First-principles data

Task: estimate the r²SCAN result for BaHfV₂O₈ (space group P3̄m1).
Answer: lowest optical phonon frequency at Γ (imaginary shown as negative) 23.96 1/cm, mean clamped-ion dielectric constant 3.616, direction-averaged n(0) 1.901 and birefringence Δn (ne − no) -0.072

Q: What does r2SCAN+rVV10 give for ScAgSe₂ (space group C2/m)?
A: The hole eff. mass (directional harmonic avg.) is 0.324 m_0.

Q: What does GGA-PBEsol give for ordered GaP₀.₂Sb₀.₈ (space group R3m) (remark: metallic, and in good metals electrons carry most of the heat; the lattice part leaves out scattering by electrons, so may be too high)?
A: The lowest optical phonon frequency at Γ (imaginary shown as negative) is 33.84 1/cm, the direction-averaged lattice contribution to the thermal conductivity at 300 K is 15.10 W m⁻¹ K⁻¹, the 300 K lattice thermal conductivity (LTC) transverse to the c axis is 16.54 W m⁻¹ K⁻¹, the lattice contribution to the c-axis thermal conductivity at 300 K is 12.24 W m⁻¹ K⁻¹ and the average κL at 300 K (isotopically pure) is 15.38 W m⁻¹ K⁻¹.

Q: What does PET-MAD-S 1.6 (machine-learned potential) give for Sc4Ga2N (space group I4/mmm)?
A: The bulk modulus K is 82 GPa.

Q: What does vdW-DF2 give for NbMoSe₃Te (space group P3m1)?
A: The ΔHf is -0.6 eV atom⁻¹.

Task: estimate the HSE result for LaZnGa₂ (space group R3̄m).
Answer: elastic-constant Debye temperature TD 309.4 K

Q: What does LDA+U give for Hf₂PbSiO₈ (space group Cmm2)?
A: The calculated minimum vertical band gap is 1.289 eV.

Task: estimate the GGA-PBEsol result for CaAu₂Ge₂ (space group I4/mmm).
Answer: volume per atom 20 Å^3/atom
Experiment gives it a volume of 20.08 Å³/atom (diffraction).

Q: What does BLYP give for Mg2Zn2S3Te (space group R3m) (+1.5% biaxial strain in the (0001) plane) (remark: without LO-TO splitting)?
A: The highest-frequency Γ mode without LO–TO splitting is 367 1/cm.

Q: What does r2SCAN+SOC give for ordered Mo₀.₅W₀.₅V₄ (space group P1̄) (remark: doubtful: it includes the strain energy of another functional's geometry)?
A: The ΔE_mix vs. I4/m MoV₄ and I4/m WV₄ is 1.016 meV per atom.

Q: What does vdW-DF give for strontium zinc oxide (space group R3̄m) (-1% (101̄0) biaxial strain)?
A: The E_strained − E_unstrained is 1.597 meV per atom and the mean in-plane stress σ∥ (positive = tensile) is -1.333 GPa.

Q: What does PBEsol+D3(BJ) give for Rb₂BeO₂ (space group I4/mmm)?
A: The hole eff. mass (directional harmonic avg.) is 1.953 m_0.

Q: What does PET-OMat-S (machine-learned potential) give for Mg₂Sc₂Pt₄B (space group I4/mmm)?
A: The ΔHf is -0.8 eV atom⁻¹.

Q: What does HSE give for Cu₂SiTe₃ (space group Cmc2₁)?
A: The calculated energy gap is 0.8 eV.

Q: What does PET-OMAD-S (machine-learned potential) give for Ti2SiGe (space group Pmmm)?
A: The volume per atom is 15 Å^3/atom.

Q: What does r²SCAN give for ordered Hg₀.₄Zn₀.₆S₀.₄Te₀.₆ (space group R3m) (remark: without LO-TO splitting)?
A: The highest-frequency Γ mode without LO–TO splitting is 317 1/cm.